First-principles data

ordered Ba<sub>0.5</sub>Sr<sub>0.5</sub>ZrAs<sub>2</sub>O<sub>8</sub> (C2/m), +1.2% shear strain between [010] and [001] by DFT (PBEsol) => calculated direct gap E<sub>g</sub>,dir 3.486 eV
Cu1 In1 Pd1 (P-6m2), on the lattice of AgCuIn by DFT (PBEsol) => DOS within ~0.4 eV of E<sub>F</sub> 0.359 states/eV per atom
As6 Bi1 K3 Se12 (P-3), +2% uniaxial strain along [1-100], other dimensions held by hybrid DFT (HSE06) => calculated E<sub>gap</sub> 2.1 eV
C1 Co2 (Pnnm) by PET-OMAD-S (machine-learned potential) => mean atomic volume 9 Å^3/atom [measured: volume = 9.38 Å³/atom (diffraction)]
vacancy-ordered double perovskite Cs2TeBr6 (Fm-3m), +0.75% uniaxial strain along [001] by DFT (r2SCAN) => effective mass of electrons 0.46 m_e
Co1 In6 (P4/mmm), -1% uniaxial strain along [100] by DFT (r2SCAN) => mean atomic volume 23 Å^3/atom
Hf1 Mg1 N2 (P3m1), -0.5% biaxial strain in the (11-20) plane by hybrid DFT (HSE06) => length of lattice vector a 3.240 Å, unit cell dimension c 5.402 Å, ρ 7.776 g/cm³, average nearest-neighbor distance ⟨d<sub>NN</sub>⟩ 2.065 Å, shortest Mg–neighbor distance in the first coordination shell 2.006 Å, distance from magnesium to the furthest atom in its first coordination sphere 2.150 Å
ordered Hg<sub>0.5</sub>Zn<sub>0.5</sub>Se<sub>0.125</sub>S<sub>0.125</sub>Te<sub>0.75</sub> (P1), +3.6% biaxial strain in the (001) plane by DFT (r2SCAN) => distance from selenium to the furthest atom in its first coordination sphere 2.766 Å, lattice strain Δd/d<sub>0</sub> of the (001) planes -3.126 %
Pd3 V1 (Fmmm), +2% biaxial strain in the (001) plane, other dimensions held by DFT (PBEsol) (remark: doubtful) => strain energy 15.15 meV/atom
Gd4PtHg2Ga (Pmmm), -0.75% uniaxial strain along [010] by DFT (r2SCAN) (remark: without LO-TO splitting) => highest optical phonon frequency at Γ 146 1/cm
Pb1 Pd2 Sc2 (P4/mbm), +3% biaxial strain in the (110) plane, other dimensions held by DFT (r2SCAN) => average nearest-neighbor distance ⟨d<sub>NN</sub>⟩ 2.864 Å, shortest Pb–neighbor distance in the first coordination shell 3.036 Å, distance from lead to the furthest atom in its first coordination sphere 3.420 Å
U2SbN2 (P-3m1) by SevenNet-0 (machine-learned potential) (remark: without LO-TO splitting) => highest optical phonon frequency at Γ 414 1/cm
Rb3 Te4 V1 (I-43m) by DFT (LDA) => C<sub>11</sub> 32.94 GPa, C<sub>12</sub> 7.54 GPa, C<sub>44</sub> -3.79 GPa
Co2 Ga1 Ni1 (P4/mmm) by DFT (PBEsol) => net magnetic moment μ 0.7 μB/atom
Ba1 Cu2 In1 S4 (I-42m) by DFT (PBEsol) => formation enthalpy -0.8 eV per atom
La2 P3 Pd2 Pt2 (I-4m2) by HSE12s => DOS within ~0.2 eV of E<sub>F</sub> 0.194 states/eV per atom